Q: What does RPA@r2SCAN give for rhombohedral Sc2TeSe in R3m?
A: The ΔE relative to P63/mmc is 39.14 meV/atom.

Q: What does r2SCAN give for CuTlGeS4 in I-4 (remark: doubtful)?
A: The εs is 14.

Task: estimate the PET-OMat-S (machine-learned potential) result for columbite titanium dioxide.
Answer: lattice thermal conductivity (κxx + κyy + κzz)/3 at room temperature 5.394 W/(m·K) and mean phonon thermal conductivity κph at room temperature, excluding phonon-isotope scattering 5.410 W/(m·K)
As measured, TiO2 (P42/mnm) has a thermal conductivity of 8.4 W/(m K) (polycrystal, 300 K, sample density 4.175 g/cm3).

Task: estimate the MACE-MPA-0 (machine-learned potential) result for Rh4As4Te3S in Cm.
Answer: volume per atom 20 A^3/atom

Q: What does PBEsol give for orthorhombic MgCuZn in Imma?
A: The density of states within about 0.2 eV of the Fermi energy is 0.249 states/eV per atom, the direction-averaged Drude plasma frequency is 6.498 eV and the orientationally averaged ρλ figure of merit is 11.98 10⁻¹⁶ Ω m².

Q: What does r2SCAN give for orthorhombic TaNb2Hg6In3 in Cmmm?
A: The formation energy per atom is 0.2 eV per atom.

Task: estimate the rVV10 result for orthorhombic copper germanate (biaxial ε∥ = +0.5%, (001) plane) (remark: not the ground state).
Answer: volume per atom 12 A^3/atom
Experimentally, unstrained CuGeO3 (Pmma) has a volume of 11.98 Å³/atom (diffraction).

Task: estimate the LDA result for monoclinic MoOBr2I2 in C2/m (biaxial ε∥ = +0.75%, (001) plane).
Answer: volume per atom 26 A^3/atom

Q: What does LAK give for cubic TiNiCuIn in F-43m?
A: The volume per atom is 15 A^3/atom.

Q: What does r2SCAN give for orthorhombic Cd2Mg2STe2Se in Amm2?
A: The formation energy per atom is -1.0 eV per atom.

Task: estimate the r2SCAN result for rock-salt gallium telluride in Fm-3m ([001]–[110] shear strain: +6.75%) (remark: without LO-TO splitting).
Answer: highest Γ-point phonon frequency 83 cm⁻¹
Experiment gives unstrained GaTe (monoclinic layered, C2/m) a highest zone-centre phonon of 280 cm⁻¹ (300 K, Raman spectroscopy).

Task: estimate the PBEsol result for orthorhombic RbLiH2I4 in I222.
Answer: harmonic average of the effective mass of holes over crystal directions 0.713 m_0, VRH shear modulus G 4.70 GPa, Hill-averaged Young's modulus 12.13 GPa, Poisson's ratio (Hill) 0.290 and vL (polycrystal) 2.049 km s⁻¹